PdRb2Cl3Br (Amm2, #38)
functional: GW (G₀W₀@r²SCAN)
calculated VBM–CBM gap: 4.3 eV

GaAl2N2P (P3m1), -2.25% uniaxial strain along [11-20]
functional: GGA-PBEsol
volume per atom: 13 Å3/atom

cuprite (dicopper oxide), under 8 GPa pressure
functional: vdW-DF3-opt1
volume per atom: 12 Å3/atom
measured: Cu2O (Pn-3m) at ambient pressure: volume 12.96 Å³/atom (diffraction)

D019 Rh3Mo
functional: vdW-DF-C09
calculated VBM–CBM gap: 0.0 eV

NiPdGe2Si2 (R-3m, #166)
functional: GGA-PBEsol
B0: 133 GPa

Ba3GeS3O2 (Cmm2, #35)
functional: WC
calculated VBM–CBM gap: 2.6 eV

lanthanum diselenide (Immm, #71), (010)-plane biaxial strain: +0.75%
functional: r2SCAN meta-GGA
d_max from La to its first coordination shell: 3.276 Å
out-of-plane strain ε⊥ for the (010) orientation: -0.506 %

TaSi3CGe3 (Pmm2)
functional: PET-MAD-S 1.6 (machine-learned potential)
B0: 102 GPa

ordered Si0.5Sn0.5 (R-3m, #166)
functional: DFT-LDA
near-Fermi-level density of states (DOS, window half-width ≈ 0.2 eV): 0.170 states/eV per atom

Mg3Zn3Se5Te (P3m1, #156)
functional: GW (G₀W₀@r²SCAN)
calculated minimum direct energy gap: 2.133 eV

β-cobalt aluminide, (111)-plane biaxial strain: +3%
functional: HSE06 hybrid DFT
calculated VBM–CBM gap: 0.0 eV
measured: unstrained CoAl (Pm-3m): band gap 0 eV (metallic, no gap)

Ti3ZrHf2N6 (C2/m, #12)
functional: DFT-LDA
volume per atom: 10 Å3/atom

Sn3Os2FeNb3Li3 (Imm2, #44)
functional: GGA-PBEsol
polycrystalline transverse sound velocity: 2.831 km/s
Debye temperature from elastic constants: 380.8 K

Cu2NiRh (Fm-3m, #225)
functional: r²SCAN+SOC
near-Fermi-level density of states (DOS, window half-width ≈ 0.2 eV): 1.172 states/eV per atom
largest local magnetic moment (spin contribution): 0.683 Bohr magnetons
highest atom-resolved orbital moment mL in absolute value: 0.055 Bohr magnetons

ordered NaIn2I1.5Cl1.5 (C2, #5)
functional: GGA-PBEsol
B0: 18 GPa

La6Sb2Bi3As (C2, #5)
functional: PET-OMat-S (machine-learned potential)
polycrystalline transverse sound velocity: 1.925 km/s
Debye temperature from elastic constants: 195.0 K

CsRbLi4BiSb (Pmm2), at 2 GPa
functional: PET-OMat-S (machine-learned potential)
frequency of the lowest Γ-point optical mode (negative values denote imaginary frequencies): 40.02 cm⁻¹

Ti4AlN2S (P-6m2)
functional: WC
formation enthalpy: -1.7 eV atom⁻¹

Cu2Co2PtNi (P4/mmm)
functional: GGA-PBEsol
polycrystalline transverse sound velocity: 2.835 km/s
Debye temperature from elastic constants: 416.5 K

V2TiBaO8 (C2/m, #12)
functional: SevenNet-l3i5+D3(BJ) (machine-learned potential)
frequency of the lowest Γ-point optical mode (negative values denote imaginary frequencies): 18.64 cm⁻¹

ZnSc2 (I4/mmm, #139)
functional: r2SCAN meta-GGA
formation enthalpy: -0.3 eV atom⁻¹

RhV (Cmmm, #65)
functional: r2SCAN meta-GGA
crystal density: 9.512 g/cm3
mean nearest-neighbour (NN) spacing: 2.487 Å
lattice constant a: 5.745 Å
unit-cell edge length b: 6.701 Å
c lattice constant: 2.791 Å
average distance from the Rh site to its 13 nearest neighbors: 2.720 Å

Y2MgF8 (C2/m, #12)
functional: r²SCAN+D3(BJ)-ATM
remark: without LO-TO splitting
highest phonon wavenumber at q = 0 (without LO–TO splitting): 611 cm⁻¹

Al3In4Sb6As (R3m, #160)
functional: HSE12
volume per atom: 31 Å3/atom

TiNb2N3 (Cm)
functional: PET-OMAD-S (machine-learned potential)
formation enthalpy: -1.5 eV atom⁻¹

RuNiP (F-43m)
functional: r2SCAN meta-GGA
near-Fermi-level density of states (DOS, window half-width ≈ 0.4 eV): 0.513 states/eV per atom
frequency of the highest optical mode at Γ in the computed cell: 426.1 cm⁻¹

In3Ir2Sc3 (P-62m, #189)
functional: HISS
calculated VBM–CBM gap: 0.0 eV

Ag3CuSi2Se6 (P1, #1)
functional: HSE06 hybrid DFT
crystal density: 5.292 g/cm3
mean nearest-neighbour (NN) spacing: 2.367 Å
lattice constant a: 6.606 Å
unit-cell edge length b: 7.046 Å
c lattice constant: 7.067 Å
mean interatomic distance between copper and its 4 nearest neighbouring atoms: 2.468 Å

TiAlSi (P-62m), on the lattice of ScAlSi
functional: HSE06 hybrid DFT
near-Fermi-level density of states (DOS, window half-width ≈ 0.2 eV): 0.612 states/eV per atom

indium vanadate (F-43m, #216)
functional: r2SCAN meta-GGA
remark: without LO-TO splitting
highest phonon wavenumber at q = 0 (without LO–TO splitting): 1002 cm⁻¹
measured: InVO4 (Cmcm): highest zone-centre phonon 918 cm⁻¹ (Raman)

NaSbTe2 (R3m, #160)
functional: GGA-PBEsol
electron effective mass m*: 0.13 mₑ

AuNi5 (P4/mmm, #123)
functional: DFT-LDA
remark: doubtful: it includes the strain energy of another functional's geometry
formation enthalpy: 0.1 eV atom⁻¹